Calculated properties

According to r2SCAN, MgPd₂In₃ [Cmcm, orthorhombic] has a shear modulus of elasticity of 40 GPa and a modulus of elasticity of 101 GPa.

Measurements on InN (P63mc) find a band gap of 0.7 eV (photoluminescence). At the r2SCAN level, hexagonal InN shows a theoretical minimum direct band gap of 0.07 eV.

According to r²SCAN's bands fitted to HSE06's (with spin-orbit coupling), IrSbTe [P2₁3, cubic] (temperature: 600, bands: hse06, carriers: holes, doping: 19) has an energy gap Eg of the band structure used, at the HSE06+SOC level of 1.22 eV.

According to Boltzmann equation in PET-MAD, on a structure that the potential relaxed and DFT didn't, ordered Ga₀.₈Al₀.₂Sb [Imm2, orthorhombic] (temperature: 300) has a direction-averaged lattice thermal conductivity at 300 K from the phonon BTE with a machine-learning interatomic potential of 35.46 W/(m·K), a maximum directional lattice thermal conductivity κ_lat at T = 300 K (BTE with MLIP force constants) of 39.54 W/(m·K), a lattice thermal conductivity along the least conductive direction at 300 K (BTE, machine-learned potential) of 30.55 W/(m·K), a max/min LTC anisotropy at 300 K (MLIP-BTE) of 1.29, a mean lattice contribution to the thermal conductivity at 300 K with all elements monoisotopic (Boltzmann equation, machine-learnt potential) of 36.07 W/(m·K) and a mean ratio of phonon linewidth to phonon frequency at 300 K from the Boltzmann equation with MLIP force constants of 0.65 %.

In the lab, AgVO3 (orthorhombic) shows a density of 5200 kg/m³. At the r²SCAN+rVV10 level, β-AgVO₃ [Cm, monoclinic] shows a crystal density of 5.62 g cm⁻³, a decomposition energy (negative if stable) of -14 meV/atom and a cohesive energy Ec of 5.21 eV/atom.

According to HSE06, Y₂CS [R3̄m, rhombohedral] has a theoretical minimum direct band gap of 0.75 eV, a crystal density of 4.87 g cm⁻³ and a decomposition energy (negative if stable) of -45 meV/atom.

At the r2SCAN level, La5CoPb3 [P63/mcm] shows a theoretical electronic band gap of 0.00 eV.

At the r²SCAN, from the Fermi surface level, B2 RhAl [Pm-3m] shows an average plasma frequency of 5.06 eV.

At the HSE06, on the structure from r²SCAN+U level, Y₂FeCrO₆ [P2₁/c, monoclinic] shows an electronic contribution to the relative permittivity at the HSE06 level of 4.81.

According to r2SCAN, Rb₃NaRu₂O₈ [P3̄m1, trigonal] has a magnetization M of 0.00 Bohr magnetons per atom.

According to r2SCAN, Bi₄Ti₃O₁₂ [Aea2, orthorhombic] has a magnetization M of 0.00 Bohr magnetons per atom.

At the r²SCAN+rVV10, with independent particles level, Ti₃Mn [Fm3̄m, cubic] shows a film k at 365 nm of 2.97 and a film refractive index at 365 nm of 3.48.

At the G0W0@r²SCAN level, Zr₄Pd₂N [Fd3̄m, cubic] shows a G0W0 electron lifetime at 2 eV of 4.3 fs, a G0W0 electron inelastic mean free path at 2 eV of 1.2 nm, a G0W0 electron inelastic mean free path at 5 eV of 0.3 nm, a G0W0 hole lifetime at 2 eV of 3.7 fs and an inelastic mean free path (IMFP) of 2 eV holes from G₀W₀ of 0.8 nm.

At the r²SCAN+rVV10 level, HgIn₆Te₄ (010) [P1̄, triclinic] shows a surface energy of 0.39 J/m².

According to r2SCAN, TiV₂MoZn₂C₂ [P3m1, trigonal] has a crystal density of 6.59 g cm⁻³, a decomposition energy (negative if stable) of 87 meV/atom and a DOS at the Fermi level of 0.46 per eV per atom.

At the r²SCAN+rVV10 level, SrHfSb₂ (101̄4) [R3̄m, rhombohedral] shows an electron work function of 3.92 eV.

At the Boltzmann equation in r²SCAN+rVV10 level, InSbTe₃ [P2₁/m, monoclinic] (temperature: 300) (remark: without scattering by electrons) shows an isotropically averaged lattice contribution to the thermal conductivity at 300 K (vdW-corrected r2SCAN) of 1.2 W/(m·K), a κ_lat along the lowest-conductivity axis (T = 300 K, BTE, r²SCAN) of 0.51 W/(m·K) and a ratio of largest to smallest principal lattice thermal conductivity at 300 K from the phonon Boltzmann equation at the r²SCAN level of 3.21.

At the the bands' velocities (r²SCAN, with PBEsol's spin-orbit correction) level, PaSc3Pd12 [Im-3m] (spin-orbit: if heavy) shows a Drude plasma energy at the r2SCAN level, with any correction for the spin-orbit interaction of 1.97 eV.

According to G0W0@HSE06 with spin-orbit coupling, ThH₂I₂ [R3̄m, rhombohedral] has an E_inv (G0W0, negative for inverted bands) of 3.24 eV and an energy margin of the class assignment at the G0W0 level of 3.24 eV.

At the r2SCAN level, Ag₂CdGeTe₄ [I4̄, tetragonal] shows a shear modulus of elasticity of 14 GPa and a modulus of elasticity of 38 GPa.

According to r²SCAN with the coupling to phonons, orthorhombic Ni₂Si has a r2SCAN electronic specific heat coefficient γ, including any spin-orbit correction of 4.94 mJ/(mol K²).

When MnPt (P4/mmm) is measured, the band gap is 0 eV (metallic, no gap). At the r²SCAN+DMFT at 600 K with a fixed double counting level, MnPt [P4/mmm, tetragonal] shows a visible light transmittance of a 10 nm metal film (DMFT) of 14 %, an energy gap of the paramagnetic phase in the DMFT optical-response calculation of 0.0 eV, a ∫σ_DMFT(ω)dω/∫σ_band(ω)dω for ħω below 0.5 eV of 40 %, an α(5000 nm) from DMFT of 29.9 per μm, a DMFT reflectance at 5000 nm of 85 % and a solar absorptance αs of a planar surface (DMFT) of 35.7 %.

At the HSE06 level, NdSBr [P2₁/c, monoclinic] (remark: 4f levels left out) shows a theoretical minimum direct band gap of 3.56 eV and a theoretical Eg^SOC of 3.49 eV.

At the r²SCAN+rVV10 level, the (001) surface of Cu2WSe4 [I-42m] shows an ionization energy of 5.43 eV.